Calculated properties

We ran PET-OMat-S (machine-learned potential) on ZrTa3Si4 (Pmm2) (remark: without LO-TO splitting) and found that its top zone-centre optical mode is 393 cm^-1.

We ran PBE0@PBE on Zn2CdMgO4 (Pm) and found that its calculated band gap is 3.13 eV.

When Ta4CN3 (Pm-3m) is calculated with r²SCAN, the mean atomic volume is 10.8 Å³/atom.

When Co2Na2Si2O7 (Ama2) is calculated with r²SCAN, the largest on-site spin moment is 2.640 μB.

We ran GGA-PBE on ScSi2TaO8 (I-4m2) and found that its conduction-band effective mass is 1.74 m₀.

We ran GGA-PBEsol on Mg3Bi2 (P-3m1) (on the lattice of Mg3Sb2) and found that its lowest ω_opt(Γ) (< 0 if imaginary) is 61.13 cm^-1.

When GaLaGe (P-6m2) is calculated with MACE-MPA-0 (machine-learned potential), the C44 is 55.17 GPa, the Hill-averaged Poisson ratio is 0.237, the longitudinal sound velocity vl (polycrystalline) is 4.335 km/s, the transverse elastic wave velocity in the polycrystal is 2.544 km/s and the Debye temperature (elastic) is 293.3 K.

We ran GGA-PBEsol on SiGe (R3m) and found that its mean atomic volume is 21.3 Å³/atom.

When Hf3ZrS8 (C2/m) (+3% uniaxial strain along [001], other dimensions held) is calculated with PBE+D3(BJ), the average nearest-neighbour interatomic distance is 2.546 Å, the shortest Hf–neighbor distance in the first coordination shell is 2.541 Å and the largest Hf–ligand distance in the first coordination shell is 2.566 Å.

We ran LDA on TiZrPb2O6 (P4mm) (+1.2% biaxial strain in the (001) plane) and found that its hole effective mass mh* harmonically averaged over directions is 0.550 m₀.

When Ni4SiGe3 (Pm) (-1.6% biaxial strain in the (100) plane) is calculated with GGA-PBE, the DOS within ~0.2 eV of EF is 0.281 states/eV per atom.

We ran GGA-PBE on HfVSiGe (Pmm2) (+2.4% biaxial strain in the (001) plane) and found that its mean atomic volume is 16.8 Å³/atom.

When ZrBaCs2S4 (P-3m1) (at 0.5 GPa) is calculated with CHGNet 0.3.0 (machine-learned potential), the mean atomic volume is 30.9 Å³/atom.

We ran r²SCAN on MgCdFeF6 (C2/c) and found that its largest on-site spin moment is 3.700 μB.

We ran PET-OMat-S (machine-learned potential) on marcasite FeS2 (Pnnm) (+1.5% biaxial strain in the (001) plane) and found that its energy difference ΔE with respect to the unstrained lattice is 5.925 meV atom⁻¹ and its average of the two in-plane principal stresses (tension taken as positive) is 4.467 GPa.

We ran GFN1-xTB (tight binding) on fluorite-type CoSi2 (+1% uniaxial strain along [111]) and found that its energy difference ΔE with respect to the unstrained lattice is 0.597 meV atom⁻¹ and its uniaxial tensile stress (negative in compression) is 1.377 GPa.

When ZrCaNP (R3m) is calculated with GGA-PBE, the D_calc is 4.314 g/cm^3, the average nearest-neighbour interatomic distance is 2.466 Å, the cell length a is 3.532 Å, the cell parameter along the c axis is 18.84 Å and the average Zr-site bond length (3 nearest neighbors) is 2.311 Å.

When MgCdCu2O4 (P4mm) (at 7.5 GPa) is calculated with LAK, the calculated band gap is 0.00 eV.

When Na2Ag2Cl3Br (Pmm2) (+0.8% biaxial strain in the (001) plane) is calculated with PET-OMAD-S (machine-learned potential), the energy difference ΔE with respect to the unstrained lattice is 0.464 meV atom⁻¹ and the average of the two in-plane principal stresses (tension taken as positive) is 0.423 GPa.

When Ni is calculated with GGA-PBE, the DOS within ~0.2 eV of EF is 1.697 states/eV per atom, the average electron speed at the Fermi level is 2.838 10⁵ m/s, the spin polarization near EF is -79.85 %, the largest on-site spin moment is 0.702 μB, the shear modulus (VRH average) is 94.14 GPa and the Young's modulus E in the Hill approximation is 243.0 GPa. Measurements on it find an ordered moment of 0.6 μB (for Ni, reduced to saturation at 0 K), a shear modulus of 75.8 GPa (fcc) and a Young's modulus of 214 GPa (fcc).

We ran SevenNet-0 (machine-learned potential) on MoTi (R-3m) (remark: doubtful: it relaxed to a cell whose proportions differ from the given one's by over 8%) and found that its relative energy vs. the Cmmm polymorph is 96.44 meV atom⁻¹.

We ran GGA-PBEsol on Ru2AlKO6 (Imm2) and found that its calculated band gap is 0.00 eV.

We ran LDA on sulvanite NbCu3S4 (+1% uniaxial strain along [001]) and found that its mean atomic volume is 19.5 Å³/atom. Measurements on unstrained NbCu3S4 (P-43m) find a volume of 20.80 Å³/atom (294 K, diffraction).

When β-SrSi2 (I41/amd) is calculated with GGA-PBE, the mean atomic volume is 23.0 Å³/atom. As measured, SrSi2 (I41/amd) has a volume of 22.63 Å³/atom (diffraction).